Calculated properties

Compound  Symmetry  System  Functional  Remark  Result  measured
tetragonal Zn2MgS2Se  No. 119  -  r²SCAN  -  length of lattice vector a 3.939 Å; c-axis lattice parameter 16.71 Å; crystal density 3.821 g/cm3; average distance from each atom to its closest neighbor 2.387 Å  -
A-type yttrium sesquioxide  -  [1-100] axis strained uniaxially by +1.5%  r²SCAN  without LO-TO splitting  maximum zone-center phonon frequency (no LO-TO splitting) 507 cm-1  unstrained Y2O3 (Ia-3): highest zone-centre phonon = 592 cm⁻¹ (powder, Raman)
Hf3ZrC2N2  P4/mmm  -  r²SCAN  -  electrical resistivity at 300 K 15.4 uOhm cm  -
orthorhombic AlGaIn2Sb4  No. 25  -  PET-MAD-S 1.6 (machine-learned potential)  -  softest optical mode frequency at q = 0 (negative if unstable) 40.27 cm-1; average lattice thermal conductivity at 300 K 11.39 W/mK; directionally averaged lattice thermal conductivity at 300 K without isotope scattering 11.48 W/mK  -
W2Mo2GeSi7  P4mm  -  r2SCAN+SOC  -  formation energy -0.32 eV per atom  -
rhombohedral AlZnAsSe  No. 160  -  HSE  -  theoretical energy gap 2.35 eV  -
trigonal ZrHf2Se2Te4  No. 156  [11-20] axis strained uniaxially by -0.8%  rVV10  -  density of electronic states g(E) within roughly 0.2 eV on either side of the Fermi level 0.242 states/eV per atom; strain energy 0.429 meV/atom; tension-positive uniaxial stress -0.520 GPa  -
monoclinic Cd5MgS6  No. 8  ε_biax = -2.4% in the (010) plane  LDA  -  theoretical lowest direct bandgap 1.099 eV  -
tetragonal lutetium orthoarsenate  No. 125  -  LDA  doubtful: it includes the strain energy of another functional's geometry  formation energy -2.61 eV per atom  -
CsNaHgO2  I4mm  -  HSE  -  theoretical energy gap 3.08 eV  -
orthorhombic AlRbS2  No. 40  -  GGA-PBEsol  -  static dielectric constant 8.7  -
VBiTe  Pmn21  -  BEEF-vdW  not the ground state  density of electronic states g(E) within roughly 0.2 eV on either side of the Fermi level 0.698 states/eV per atom; spin polarisation near the Fermi level -24.90 %; maximum spin magnetic moment on a single atom 1.928 Bohr magnetons  -
cubic GaLiCs2Cl6  No. 225  at 1 gigapascals  GGA-PBEsol  -  softest optical mode frequency at q = 0 (negative if unstable) 60.00 cm-1; ⟨ε∞⟩ 3.394; long-wavelength refractive index n∞ averaged over polarisation directions 1.842; Δn (ne − no) 0.000  -
K2S2O5  P21/m  -2.25% biaxial strain in the (001) plane  SCAN0  -  theoretical energy gap 5.89 eV  -
tetragonal TaTl2FrO4  No. 121  -  PET-MAD-S 1.6 (machine-learned potential)  -  C44 0.38 GPa; polycrystalline Poisson's ratio ν (Hill average) 0.454  -
orthorhombic ReB  No. 62  -  r²SCAN  -  crystal density 16.01 g/cm3; average distance from each atom to its closest neighbor 2.002 Å; length of lattice vector a 6.192 Å; cell length b 2.849 Å; c-axis lattice parameter 4.634 Å; mean distance between the rhenium site and the 7 closest atoms 2.392 Å  -
monoclinic Pb5S3Se2  No. 12  -  r²SCAN  doubtful  harmonic average of the effective mass of holes over crystal directions 0.143 m_e  -
orthorhombic GaPdNb  No. 42  -  SG4  -  theoretical energy gap 0.00 eV  -
monoclinic Bi2RbNaS4  No. 5  -  AM05  -  formation energy -0.76 eV per atom  -
orthorhombic Al4GaSb5  No. 44  -  HSE  -  theoretical lowest direct bandgap 1.786 eV  Al0.8Ga0.2Sb (alloy, F-43m): band gap = 1.49 eV (300 K, cast ingot, p-type 8.6e17 to 2.8e18 cm-3, optical)
tetragonal ZnBeSe2  No. 122  fixed BeCdSe2 cell  DD-RSH-CAM  -  theoretical lowest direct bandgap 3.366 eV  -
MgHgCd2Te4  Cm  -  GGA-PBEsol  -  harmonic average of the effective mass of holes over crystal directions 0.156 m_e; GH 12.85 GPa; isotropic Young's modulus in the Voigt–Reuss–Hill (VRH) scheme 34.81 GPa; maximum zone-centre vibrational frequency of the computational cell 249.2 cm-1; polycrystalline Poisson's ratio ν (Hill average) 0.354; longitudinal wave velocity of the polycrystalline aggregate 3.119 km/s  -
triclinic GaAlZn2Ag2S6  No. 1  -  r²SCAN  -  softest optical mode frequency at q = 0 (negative if unstable) 45.07 cm-1  -
tetragonal LiAu4Ni  No. 123  -  GGA-PBEsol  -  formation energy -0.14 eV per atom  -